First-principles data

| Crystal | Symmetry | System | Method | Remark | Calculated minimum vertical band gap [eV] | measured |
|---|---|---|---|---|---|---|
| CuNbO3 | #167 | -1% biaxial strain in the (0001) plane | hybrid DFT (HSE06) | - | 1.389 | unstrained CuNbO3 (C2/m): smallest direct gap 2.09 eV (powder, diffuse reflectance) |
| Sc2O3 | #167 | +2% uniaxial strain along [0001] | revTPSS | - | 4.479 | unstrained Sc2O3 (Ia-3): band gap 6.0 eV (approximate) |
| MgCd2ZnO4 | Pm | +3.6% shear strain between [100] and [010] | HSE06@PBE | - | 2.028 | - |
| Ti2CO2 | #119 | - | r2SCANh | - | 1.808 | - |
| As2Sb2SeTe5 | #6 | -0.5% biaxial strain in the (001) plane | PBE+D3(BJ) | doubtful: the k-points may have missed a band edge, or a crossing of bands | 0.295 | - |
| Y6InGaN8 | #12 | - | revTPSS | - | 0.861 | - |
| Mg7ZnO8 | P2/m | +3% biaxial strain in the (010) plane | HSE06@PBE | - | 4.968 | - |
| PbCdSSe | #25 | - | hybrid DFT (HSE06) | - | 2.007 | - |
| CdSe2O5 | #15 | - | PBE+D3(BJ) | - | 3.212 | - |
| chalcopyrite CdSiAs2 | #122 | - | DFT (PBEsol) | - | 0.579 | band gap 1.52 eV (chalcopyrite, 300 K, direct, undoped) |
| Ag2InGaO4 | #10 | - | r2SCANh | - | 1.633 | - |
| TlLuO2 | R-3m | - | PBE0@PBE | - | 3.126 | - |
| YLuSi2O7 | #5 | - | vdW-DF2 | - | 4.686 | - |
| hexagonal CrSi2 | - | -2.4% uniaxial strain along [0001] | DFT-LDA | - | 0.453 | unstrained CrSi2 (P6222): smallest direct gap 0.67 eV (optical absorption) |
| cubic AlSb | - | at 1.5 GPa | DFT-LDA | - | 1.492 | AlSb (zincblende, F-43m) at ambient pressure: smallest direct gap 2.22 eV (298 K, electroreflectance) |
| beta-GaSe | P63/mmc | +2.4% biaxial strain in the (0001) plane, other dimensions held | HSE06@PBE | - | 1.092 | unstrained GaSe (P63/mmc): smallest direct gap 1.97 eV (powder, diffuse reflectance) |
| wurtzite InP | P63mc | +3.6% uniaxial strain along [0001] | DFT (PBEsol) | - | 0.340 | InP (P63mc): band gap 1.42 eV (nanostructure, 300 K, photoluminescence) |
| In3GaSe3S | #156 | at 8 GPa | GW (G0W0 from PBE) | - | 1.568 | - |
| Y3Sc2In3N8 | #8 | +2% biaxial strain in the (010) plane | DFT (PBEsol) | - | 1.088 | - |
| orthorhombic TlI | - | - | DFT (PBEsol) | - | 1.999 | band gap 2.79 eV |
| Al2SeS | P-6m2 | on the lattice of Ga2SeS | hybrid DFT (HSE06) | - | 2.968 | - |
| Cd3SeTe2 | I-4m2 | -1.2% uniaxial strain along [100] | DFT (r2SCAN) | - | 1.016 | - |
| wurtzite ZnO | - | -1% uniaxial strain along [0001] | PBE0@PBE | - | 3.195 | unstrained ZnO (P63mc): band gap 3.37 eV (powder, 10 K, photoluminescence) |
| Hg3Zn3SeTe5 | #156 | +0.5% biaxial strain in the (0001) plane | hybrid DFT (HSE06) | - | 0.539 | - |